Calculated properties

[GGA-PBEsol] orthorhombic Zr₃Cu₂Au₂Pb₂ (Amm2): volume = 19.0 Å³ per atom
[GGA-PBE] tetragonal TaTiN₂ (P4/mmm): density of states within about 0.4 eV of the Fermi level = 0.434 states/eV per atom
[AM05] Al4PAs2Sb (R3m): hole mass (harmonic mean over directions) = 0.262 m_e
[HSE06@PBE] cesium silver indium chloride double perovskite (Fm3̄m), Ga replacing In, 1-in-4 replacement: calculated widest gap near the Fermi level = 2.140 eV, calculated gap between filled and empty levels = 2.140 eV
[PET-OMAD-S (machine-learned potential)] orthorhombic ZrTiSi₄ (Amm2), neutral missing Si atom (site 3 of 4), relative to the pure elements, supercell of 30 atoms: defect formation energy = 1.76 eV
[PBE+D3(BJ)] trigonal SnPt₃S₈ (P3̄m1), 2D sheet, 2L: hole mass (harmonic mean over directions) = 0.808 m_e
[PBE+D3(BJ)] rhombohedral InGaSSe (R3m), 2D sheet, 2L: cleavage energy = 0.31 J/m²
[LDA] AgSbBr4 (P2/m), sheet, 1 layer (remark: doubtful: it includes the strain energy of another functional's geometry): energy of formation = -0.69 eV per atom
[PET-OMat-S (machine-learned potential)] orthorhombic Al₃InP₂AsSb (Pmm2): shear modulus (Hill average) = 34.22 GPa, Young's modulus (Hill average) = 86.83 GPa, highest zone-centre vibration of the computed cell = 389.3 cm⁻¹, energy of mixing from In4P2AsSb and Al4P2AsSb in the Pmm2 structure = 6.611 meV/atom, Poisson's ratio (Hill average) = 0.269, Vickers hardness (empirical estimate) = 5.167 GPa
[GGA-PBEsol] tetragonal YCuAs₂ (P4/nmm): energy of formation = -0.88 eV per atom
[GGA-PBEsol] monoclinic CsReN₂F₂ (C2/c) (remark: doubtful): mean electron mass = 0.47 electron masses
[GGA-PBEsol] monoclinic HfZr₃N₄ (C2/m), neutral missing Hf atom, 32-atom supercell: mean outward shift of the defect site's first shell of neighbours = 0.113 Å, largest shift of a host atom = 0.138 Å
[r²SCAN] galena (PbS) (Fm-3m): energy of formation = -0.69 eV per atom [measured: formation enthalpy -98.13 kJ/mol (powder, 298 K, oxide melt drop solution calorimetry)]
[HSE] Al3P2As, (100) film, about 8 Å thick ({110} on the underlying cubic axes): ionization potential = 6.16 eV
[GGA-PBE] Fe (Fm-3m), (001) surface, 3.4 Å film (remark: doubtful: it includes the strain energy of another functional's geometry): surface energy = 2.18 J/m² [measured: Fe (Im-3m): mean surface energy 2 J/m²]
[rVV10] trigonal Mo₂S₂SeTe (P3m1): lattice constant a = 3.343 Å, lattice constant c = 13.08 Å